First-principles data

Q: What does PBEsol give for ordered Sc0.5In0.5N in C2/m?
A: The minimum distance between any two atoms is 2.225 angstrom.

Task: estimate the r2SCAN result for sodium ytterbium sulfide (NaYbS2) in R-3m.
Answer: unit-cell edge length a 3.894 angstrom and cell length c 19.77 angstrom
In experiments on it, a = 3.901, c = 19.736 Å (diffraction).

Q: What does PBEsol give for the (100) surface of InAl2P3 in I-4m2 (5.9 Å film)?
A: The ionization energy is 5.45 eV.

Task: estimate the LDA result for the (001) facet of Au-Al compound AuAl in Pnma (6.3 Å thin film) (remark: doubtful: it includes the strain energy of another functional's geometry).
Answer: surface energy γ 1.36 J/m²

Task: estimate the r2SCAN result for cupric oxide (CuO) in P42/mmc.
Answer: DOS within ~0.2 eV of E_F 0.554 states/eV per atom and avg. Fermi velocity v_F 2.953 10⁵ m/s

Q: What does PBE give for Ga3AsP2 in P4mm?
A: The V/N is 18.6 Å3/atom.

Task: estimate the PBEsol result for the (11-20) facet of Ru-Ni compound RuNi in R-3m (5.2 Å thin film).
Answer: surface energy γ 2.96 J/m²

Task: estimate the SevenNet-l3i5 (machine-learned potential) result for Sr2Ca2Al6O13 in Fmm2.
Answer: Hill shear modulus 31.80 GPa, polycrystalline Young's modulus (Hill) 84.91 GPa, ω_max(Γ) of the simulation cell 847.5 cm^-1 and Ca4Al6O13–Sr4Al6O13 mixing energy (I-43m endmembers as reference) 4.192 meV atom⁻¹

Task: estimate the PET-OMat-S (machine-learned potential) result for the (110) facet of Ti-Nb-Ru compound TiNbRu2 in P4/mmm (6.5 Å thin film).
Answer: surface energy γ 2.28 J/m²

Q: What does PET-MAD-S 1.6 (machine-learned potential) give for neutral interstitial Sb (Sb_i) in indium gallium aluminum antimonide (InGa2AlSb4) in R3m (pure-element reservoirs, 32-atom supercell)?
A: The formation enthalpy is 2.98 eV.

Task: estimate the PBE+D3(BJ) result for the (110) facet of orthorhombic tridymite (silica) in C2221 (4.4 Å thin film).
Answer: EA 3.01 eV
When SiO2 (amorphous) is measured, the electron affinity is 0.9 eV (300 K, approximate).

Q: What does vdW-DF-C09 give for the (100) facet of dicesium trisulfide (Cs2S3) in Cmc21 (11.7 Å thin film)?
A: The EA is 2.35 eV.

Q: What does r2SCAN give for the neutral Rh vacancy (V_Rh) in Rh-Bi compound Rh2Bi in Fm-3m (24-atom simulation cell)?
A: The DOS within ~0.4 eV of E_F is 0.488 states/eV per atom.

Task: estimate the HSE06 result for a F substitutional on O (F_O) (site 2 of 3) in barium strontium hafnium oxide (BaSrHf2O6) in Imm2 (x_F = 16.7%).
Answer: calculated largest E_g near the Fermi energy 4.975 eV and calculated ε(lowest unoccupied) − ε(highest occupied) 0.000 eV

Q: What does MS2 give for the (010) facet of ruthenium nickel germanide (RuNiGe2) in Pmn21 (16.8 Å thin film)?
A: The work function Φ is 4.51 eV.

Q: What does r2SCAN+SOC give for hafnium zirconium titanium nitride (HfZrTi2N4) in I-4m2?
A: The DOS within ~0.4 eV of E_F is 0.399 states/eV per atom.

Task: estimate the LDA result for a neutral Ge antisite on the Se site (Ge_Se) in ordered GeS0.5Se0.5 in R3m (28-atom simulation cell).
Answer: mean outward displacement of first-shell atoms from the defect site -0.126 angstrom and maximum host-atom displacement 0.164 angstrom

Q: What does r2SCAN give for the (110) facet of zinc-blende Si0.5Ge0.5 (slab thickness 3.9 Å, H-passivated)?
A: The EA is 2.73 eV.

Task: estimate the mBJ result for magnesium cadmium tin oxide (MgCdSn2O6) in R3.
Answer: calculated largest E_g near the Fermi energy 3.294 eV and calculated ε(lowest unoccupied) − ε(highest occupied) 3.294 eV

Q: What does HSEsol give for a two-dimensional (2D) nanosheet of vanadium tantalum telluride (VTaTe4) in P2/m (1 ML) (remark: doubtful: this k-mesh is coarse for a metal)?
A: The work function Φ is 4.73 eV.

Task: estimate the rSCAN result for a neutral C vacancy in TaC in I4/mmm (under -1.6% of biaxial strain in the (001) plane, 32-atom cell).
Answer: DOS within ~0.4 eV of E_F 0.301 states/eV per atom

Task: estimate the PBEsol result for the (100) facet of disilicon carbide (Si2C) in Imm2 (4.8 Å thin film).
Answer: DOS within ~0.2 eV of E_F 0.535 states/eV per atom

Task: estimate the PBEsol result for the neutral La vacancy (V_La) in lanthanum hexaboride (LaB6) in Pm-3m (28-atom simulation cell, B-rich chemical potentials).
Answer: formation enthalpy 0.76 eV

Task: estimate the PBE result for a Pb substitutional on Sc (Pb_Sc) in scandium aluminum nitride (Sc2AlN3) in Immm (site fraction 1/10).
Answer: calculated largest E_g near the Fermi energy 0.874 eV and calculated ε(lowest unoccupied) − ε(highest occupied) 0.000 eV

Task: estimate the PBE result for the (110) facet of β-brass (CuZn) (6.3 Å thin film).
Answer: surface energy γ 1.09 J/m²

Q: What does r2SCAN give for a Ga substitutional on Si (Ga_Si) (site 5 of 6) in MoSi3C4 in Cm (site fraction 1/12) (remark: doubtful: the cell isn't fully relaxed)?
A: The DOS within ~0.4 eV of E_F is 0.185 states/eV per atom.

Task: estimate the r2SCAN result for the (11-20) surface of PdSe in P63/mmc (5.7 Å film).
Answer: average nearest-neighbor distance ⟨d_NN⟩ 2.530 angstrom, z_max − z_min of the slab's atomic positions 3.734 angstrom and minimum distance between any two atoms 2.527 angstrom

Task: estimate the MACE-MPA-0 (machine-learned potential) result for a neutral Os antisite on the Sb site (Os_Sb) in europium osmium antimonide (EuOs4Sb12) in Im-3 (pure-element reservoirs, 34-atom supercell).
Answer: formation enthalpy 2.53 eV

Task: estimate the PBE result for the (001) facet of nickel (Ni) in Fm-3m (12.1 Å thin film).
Answer: work function Φ 4.94 eV
Experimentally, it has a work function of 5.22 eV ((001) face).

Task: estimate the WC result for Cd substituting for Na (4-fold site) in Na6PbO5 in I4mm (16.7% Cd) (remark: doubtful).
Answer: M_tot per cell 0.299 Bohr magnetons and maximum site-projected spin moment 0.052 Bohr magnetons

Task: estimate the r2SCAN result for the (110) facet of iron cobalt boride (FeCoB) in Fmmm (7.1 Å thin film).
Answer: DOS within ~0.2 eV of E_F 0.592 states/eV per atom, spin polarization near the Fermi level -43.17 % and maximum site-projected spin moment 2.838 Bohr magnetons

Task: estimate the PBE result for the (110) facet of cesium potassium tin chloride (CsKSnCl6) in F-43m (3.7 Å thin film).
Answer: average nearest-neighbor distance ⟨d_NN⟩ 2.674 angstrom, z_max − z_min of the slab's atomic positions 3.473 angstrom and minimum distance between any two atoms 2.469 angstrom